Computed values

We ran PET-OMat-S (machine-learned potential) on hexagonal GaHf2N (P63/mmc) (remark: without LO-TO splitting) and found that its top zone-centre optical mode is 532 cm⁻¹. We ran MACE-MPA-0 (machine-learned potential) on tetragonal Al2CO (P-4m2) (+4.5% biaxial strain in the (001) plane) and found that its E(ε) − E(0) is 37.85 meV/atom and its average in-plane stress (tensile positive) is 10.84 GPa. We ran PET-OMAD-S (machine-learned potential) on Ag2HfWO6 (R-3) and found that its cell volume per atom is 12 Å³ per atom. When monoclinic KRb3Cs2At6 (Cm) is calculated with optB88-vdW, the cell volume per atom is 55 Å³ per atom. When monoclinic Ge4Si3C (Pm) is calculated with SCAN, the electronic density of states near the Fermi level (within about 0.2 eV) is 0.104 states/eV per atom. We ran r2SCAN+D3(BJ) on cubic AgPt6Sb (Fm-3m) (on the lattice of Pt6CuSb) and found that its electronic density of states near the Fermi level (within about 0.2 eV) is 0.645 states/eV per atom. When cubic Ru2NbZr (Fm-3m) is calculated with HISS, the cell volume per atom is 16 Å³ per atom. We ran r2SCAN+rVV10 on orthorhombic Au5Ti (Cmmm) and found that its cell volume per atom is 17 Å³ per atom. In experiments on LiO (P63/mmc), the volume is 8.47 Å³/atom (diffraction). When monoclinic LiO (C2/m) is calculated with PET-OMAD-S (machine-learned potential), the cell volume per atom is 9 Å³ per atom. When Ag2Ga2GeO6 (C2/m) (at 9 GPa) is calculated with r2SCAN, the lowest ω_opt(Γ) (< 0 if imaginary) is 41.58 cm⁻¹. We ran MS2 on monoclinic Sn2Cd2As2PSb (C2) and found that its computed band-gap energy is 0.0 eV. We ran PBEsol on tetragonal CoCu2Ba2O2Se2 (I4/mmm) and found that its net spin moment is 0.2 Bohr magnetons per atom.